First-principles data

half-Heusler ZrCoBi / r2SCAN meta-GGA / atomic volume 20 Å^3/atom
GdSI in Pmmn / r²SCAN+D3 / atomic volume 35 Å^3/atom
Sr2MgBr6 in #148 / HSE06+D3 / atomic volume 31 Å^3/atom
AgCrP2Se6 in P-31c / r²SCAN+rVV10 / atomic volume 23 Å^3/atom
Li4UO5 in #87 / r²SCAN+U / atomic volume 10 Å^3/atom
MgMnNiGa in F-43m / r2SCAN meta-GGA / atomic volume 14 Å^3/atom
Pt2CuAl in #123 / r2SCAN meta-GGA / atomic volume 14 Å^3/atom
Bi2ThO3Se2 in #129 / r2SCAN meta-GGA / atomic volume 21 Å^3/atom
LuBiTe3 in #160 / r²SCAN+rVV10 / atomic volume 34 Å^3/atom
RhSbSe2S in #62 / r²SCAN+rVV10 / atomic volume 22 Å^3/atom
NiFe2TiO6 in #146 / DFT (PBE) / atomic volume 10 Å^3/atom
WBe2 in #227 / r2SCAN meta-GGA / atomic volume 10 Å^3/atom
C11b Cr2Al in #139, no spin / r2SCAN meta-GGA / atomic volume 12 Å^3/atom
Na3OsO5 in P3121 / r2SCAN meta-GGA / atomic volume 13 Å^3/atom
Pb3FeO4(OH) in #173 / r²SCAN+U / atomic volume 15 Å^3/atom
Y2Te3 (yttrium sesquitelluride) in #164 / r²SCAN+rVV10 / atomic volume 35 Å^3/atom
CaMn2Pt2 in I4/mmm / r2SCAN meta-GGA / atomic volume 19 Å^3/atom
IrSn in #191 / DFT (PBE) / atomic volume 20 Å^3/atom [experiment: IrSn (P63/mmc): volume 19.05 Å³/atom (diffraction)]
MgPdO2(OH)2 in #6 / HSE06+D3 / atomic volume 8 Å^3/atom
NaMgIrH6 in P3m1 / r2SCAN meta-GGA / atomic volume 10 Å^3/atom
CuFe3O5 in #12 / r²SCAN+rVV10 / atomic volume 11 Å^3/atom
CsAgAu2Te2 in #12 / r2SCAN meta-GGA / atomic volume 38 Å^3/atom
Ca4SbAsO in #107 / r2SCAN meta-GGA / atomic volume 24 Å^3/atom
LiNdS2 in Cm / r2SCAN meta-GGA / atomic volume 23 Å^3/atom
RbLaEuF6 in P3 / r2SCAN meta-GGA / atomic volume 16 Å^3/atom
Cs2ZnFe(CN)6 in #225 / r²SCAN+rVV10 / atomic volume 17 Å^3/atom
CaBiO2Br in #107 / r2SCAN meta-GGA / atomic volume 20 Å^3/atom
NaLi3Si4 in #9 / DFT (PBE) / atomic volume 17 Å^3/atom
CoGa3 in #136 / r2SCAN meta-GGA / atomic volume 15 Å^3/atom [experiment: volume 15.33 Å³/atom (diffraction)]
ThCoC in P42/mmc / r2SCAN meta-GGA / atomic volume 17 Å^3/atom
Co3AsO6 in #146 / r²SCAN+U / atomic volume 10 Å^3/atom
CsV2OSe2 in #123 / r²SCAN+rVV10 / atomic volume 21 Å^3/atom